Computed values

| crystal | symmetry | case | experiment | theory | volume [Å³/atom] |
|---|---|---|---|---|---|
| LaTlS2 | R-3m | - | - | r2SCAN+rVV10 | 28.8 |
| WMoSe4 | Pmma | - | - | r2SCAN+rVV10 | 20.7 |
| Ti7Ge16WO48 | P1 | - | - | HSE06 | 13.0 |
| LaOI | P4/nmm | - | volume = 26.12 Å³/atom (diffraction) | r2SCAN | 27.6 |
| Ta4SiTe4 | P4/m | no spin | Ta4SiTe4 (Pbam): volume = 25.67 Å³/atom (diffraction) | r2SCAN+rVV10 | 29.5 |
| Ni5VGe3 | P63/mcm | - | - | r2SCAN | 11.9 |
| BaPtSi3 | I4mm | - | - | r2SCAN | 19.7 |
| ZrSc2NaO2N2 | R-3m | no spin | - | r2SCAN | 11.7 |
| SnZn15SrGe15Sb32 | P-4 | - | - | HSEsol | 28.8 |
| MoNa2O4 | Fd-3m | - | volume = 13.50 Å³/atom (298 K, diffraction) | HSE06 | 13.5 |
| YOI | P4/nmm | - | - | r2SCAN | 24.6 |
| WMnYKO6 | P21 | - | - | HSE06 | 13.5 |
| In3N | Pm-3m | - | - | r2SCAN | 26.5 |
| ThBi3N | P21/m | - | - | r2SCAN+rVV10 | 28.7 |
| TaSnS3 | P-1 | - | - | r2SCAN+rVV10 | 22.2 |
| Y2CaO2 | I4/mmm | - | - | r2SCAN+rVV10 | 26.1 |